First-principles data

AuLa2Ge3Si3 in Amm2 / PBEsol / volume 21.0 Å³ per atom
FeCoB2 in P21/m / PET-OMat-S (machine-learned potential) / volume 7.9 Å³ per atom
Ag3AuCu2Sn2 in Pm, -1.5% biaxial strain in the (010) plane / PBEsol / volume 16.8 Å³ per atom
BiSb3SeTe5 in Cm / MACE-MPA-0+D3(BJ) (machine-learned potential) / volume 31.3 Å³ per atom
Sn in Pm-3m / WC / volume 28.4 Å³ per atom [experiment: Sn (I41/amd): volume 27.06 Å³/atom (298 K, diffraction)]
Hg2SSe in Cm / MACE-MPA-0 (machine-learned potential) / volume 29.1 Å³ per atom
zirconium hafnium niobium nitride ZrHf2Nb2N5 in Imm2 / PBEsol / volume 11.1 Å³ per atom
antifluorite potassium selenide in Fm-3m / PBEsol / volume 36.9 Å³ per atom [experiment: volume 37.69 Å³/atom (diffraction)]
zirconium aluminum carbide Zr5Al2C3 in R-3m, +1% (0001) biaxial strain / PBEsol / volume 16.4 Å³ per atom
HfNbSe2Te2 in P2/m / rev-vdW-DF2 / volume 25.6 Å³ per atom
rhenium cobalt silicide Re2CoSi in F-43m / RPBE / volume 13.6 Å³ per atom
Mn-Fe-Co compound Mn2Fe5Co in Amm2 / MEAM (force field) / volume 11.8 Å³ per atom
barium hafnium oxide BaHf2O5 in C2/m, uniaxially strained by +0.75% along [010] / MACE-MPA-0 (machine-learned potential) / volume 15.3 Å³ per atom
InGa2N3 in P3m1 / SevenNet-0 (machine-learned potential) / volume 13.1 Å³ per atom
Cu-Ni compound CuNi in P-6m2 / PBEsol / volume 10.8 Å³ per atom
B2 FeCo in Pm-3m / PBEsol / volume 11.0 Å³ per atom [experiment: volume 11.66 Å³/atom (diffraction)]
Mn-Fe-Sn compound MnFe2Sn in P4/mmm / SevenNet-l3i5 (machine-learned potential) (remark: doubtful: it relaxed to a cell whose proportions differ from the given one's by over 8%) / volume 13.4 Å³ per atom
TiMo in P4/mmm / PBEsol / volume 15.7 Å³ per atom
SrCaNb2O6 in Fm-3m / r2SCAN / volume 13.0 Å³ per atom
NbVC in P3m1, +3% biaxial strain in the (11-20) plane / vdW-DF-cx / volume 12.9 Å³ per atom
CsCl-type RhY / r2SCAN / volume 19.9 Å³ per atom [experiment: volume 19.77 Å³/atom (diffraction)]
SnSi4Ge5 in Cm, +4.5% uniaxial strain along [001] / PBE / volume 24.1 Å³ per atom
Ti3C2Ge in P63/mmc, at 4.5 GPa / PBEsol / volume 11.7 Å³ per atom
Na2NF in P-6m2, at 5 GPa / PBEsol / volume 12.8 Å³ per atom
Sr2MgTeO6 in P4/mmm, at 4 GPa / SevenNet-0 (machine-learned potential) / volume 12.8 Å³ per atom
CsCl-type MoTa / EAM (force field) / volume 16.7 Å³ per atom
tantalum lead germanide TaPbGe2 in P-4m2 / PBEsol / volume 28.3 Å³ per atom
potassium tantalum niobium selenide K6TaNbSe8 in R3 / PBEsol / volume 31.5 Å³ per atom
zirconium tin selenide ZrSnSe4 in Cmmm / LDA / volume 26.1 Å³ per atom
magnesium cadmium manganese oxide MgCdMn2O4 in Pm / PBE / volume 14.2 Å³ per atom
Mg-Zn-Cu compound MgZnCu in Imma, uniaxially strained by +1.2% along [100] / PBE+D3(BJ) / volume 14.9 Å³ per atom
Ti in Im-3m / PBE / volume 17.2 Å³ per atom [experiment: volume 17.68 Å³/atom (298 K, diffraction)]